Simulation summary

1. Ag₂Cu₂O₃ (silver copper oxide) [I4₁/amd, tetragonal]: MS1 (remark: doubtful) magnetic moment per atom 0.00 μ_B/atom
2. HfV₂WO₁₀ (hafnium vanadium tungsten oxide) [P4, tetragonal]: r2SCANh reflectance at 589 nm 16.62 %, 589 nm refractive index 2.377, optical extinction coefficient at a wavelength of 589 nm 0.000, 193 nm refractive index 1.845, optical extinction coefficient at a wavelength of 193 nm 1.382
3. Y₂CN₂O₂ [P3̄m1, trigonal]: WC heat of formation -2.27 eV atom⁻¹
4. elemental nitrogen [P2₁, monoclinic], 1 GPa: HSE06+D3 atomic volume 18.2 Å³ per atom
5. CrVZrN3 [P3m1], +1.5% biaxial strain in the (0001) plane: GGA-PBEsol a-axis length 3.084 Å, length of lattice vector c 7.076 Å, ρ 6.728 g/cm³, nearest-neighbor distance averaged over all atoms 2.101 Å, minimum first-shell coordination distance d_min of V 2.078 Å, longest V–neighbour distance in the first coordination sphere 2.132 Å
6. Nb₂Se₃ (niobium selenide) [P2₁/m, monoclinic], +4.5% shear deformation between [001] and [010]: r2SCAN meta-GGA nearest-neighbor distance averaged over all atoms 2.570 Å, minimum first-shell coordination distance d_min of Se 2.516 Å, longest Se–neighbour distance in the first coordination sphere 3.031 Å
7. intermetallic HfRh [P4/mmm, tetragonal]: r2SCAN meta-GGA heat of formation -0.91 eV atom⁻¹ [lab value: HfRh (Pm-3m): formation enthalpy = -0.9929 eV/atom (experimental value quoted from Topor and Kleppa)]
8. Pd2PtAuZn [Cmcm]: HSE06 hybrid DFT atomic volume 15.1 Å³ per atom
9. zinc-blende cadmium(II) selenide, +2.4% biaxial strain parallel to (110): GGA-PBEsol (remark: doubtful: the gap is so narrow that the bands may be inverted) harmonic average of the effective mass of holes over crystal directions 0.108 mₑ [lab value: unstrained CdSe (P63mc): hole mass = 0.6 m_e (density-of-states)]
10. C8H7PO2 [P21]: r2SCAN+D3(BJ) average distance from the P site to the atoms in its nearest-neighbour shell 1.413 Å
11. Cu₂ZnGa₂S₅ (copper zinc gallium sulfide) [Cm, monoclinic]: HSE06 hybrid DFT calculated E_g 1.72 eV
12. AsTe₂ [C2/m, monoclinic]: r2SCAN+D3(BJ) (remark: doubtful: the k-points may have missed a band edge, or a crossing of bands) calculated E_g 0.26 eV
13. Al3GaN3P [Pm]: r2SCAN meta-GGA calculated E_g 0.83 eV
14. WNbTaHfSi₂ [Cm, monoclinic]: SCAN+rVV10 N(E) within ~0.4 eV of E_F 0.595 states/eV per atom
15. CaBiF₆ (calcium bismuth fluoride) [P3̄, trigonal]: SevenNet-l3i5 (machine-learned potential) (remark: doubtful) atomic volume 23.0 Å³ per atom
16. CdMgSeTe [R3m]: PBEsol+D3(BJ) CBM effective mass 0.13 mₑ
17. intermetallic YPd₂Sn₂ [I4/mmm, tetragonal], in the YPd₂Ge₂ lattice: GGA-PBEsol N(E) within ~0.2 eV of E_F 0.440 states/eV per atom
18. KNiSbBr2Cl4 [C2]: HSE06 hybrid DFT harmonic average of the effective mass of holes over crystal directions 3.232 mₑ, largest atomic spin magnetic moment 1.700 μB
19. Li₉NSe₃ [Pm3̄m, cubic]: HSE06 hybrid DFT ρ 2.842 g/cm³, nearest-neighbor distance averaged over all atoms 2.260 Å, a-axis length 5.679 Å, average of the 10 shortest interatomic distances from the Se site 2.656 Å
20. Sn₂Re₂S₇Se [P3m1, trigonal]: DFT-LDA magnetic moment per atom 0.12 μ_B/atom
21. Zr₃TiC₂Ga₂ [P3m1, trigonal]: r2SCAN meta-GGA ρ 6.217 g/cm³, nearest-neighbor distance averaged over all atoms 2.413 Å, a-axis length 3.272 Å, length of lattice vector c 13.97 Å, average of the 12 shortest interatomic distances from the Ga site 3.109 Å
22. TaFeN4 [P21212], on the lattice of FeRuN4: HSEsol N(E) within ~0.4 eV of E_F 0.238 states/eV per atom
23. LaAuO₂ (lanthanum gold oxide) [Pnnm, orthorhombic]: MN12-SX calculated smallest direct gap 3.453 eV
24. Al2TeS4 [C2/m], +4.5% shear strain between [010] and [100]: r2SCAN+D3(BJ) CBM effective mass 0.44 mₑ